Compound & Space group & Case & Theory & Remark & Result & measured \\
\hline
HfTi2Pt4As4 & I-42m & - & BEEF-vdW & - & electron effective mass m* 0.38 mₑ & - \\
Cu$_2$HfP$_2$ & P-3m1, No. 164 & - & DFT-LDA & - & formation energy from the elements -0.7 eV per atom & - \\
magnesium metasilicate perovskite & - & - & r²SCAN+D3(BJ)-ATM & without LO-TO splitting & highest-frequency Γ mode without LO–TO splitting 869 1/cm & MgSiO3 (R-3): highest zone-centre phonon 802 cm⁻¹ (powder, 293 K, Raman spectroscopy) \\
Sc$_3$VO$_4$Br$_4$ & Fmm2, No. 42 & at 1.5 GPa & r²SCAN+D3(BJ) & - & longest V–neighbour distance in the first coordination sphere 2.133 angstrom; change in cell volume -3.903 % & - \\